DFT results

| crystal | space group | case | theory | remark | result | observed |
|---|---|---|---|---|---|---|
| WTa8 | I4/mmm | - | hybrid DFT (HSE06) | doubtful: it includes the strain energy of another functional's geometry | formation enthalpy -0.03 eV atom⁻¹ | - |
| GaAl2N3 | P31m | (10-10) surface, 9.4 Å film | hybrid DFT (HSE06) | - | theoretical band gap 3.85 eV | GaAl2N3 (alloy, P63mc): band gap 4.87 eV (film, optical transmittance and reflectance) |
| CuPt7 | Fm-3m | Rh_Pt center (next to 12 Pt), 1 out of 28 | r²SCAN+rVV10 | - | D(E) averaged from about 0.4 eV below to about 0.4 eV above EF 1.123 states/eV per atom | - |
| CaO2 | Pna21 | (100) surface, 14.0 Å film | DFT (r2SCAN) | - | E_vac − E_VBM 4.31 eV | - |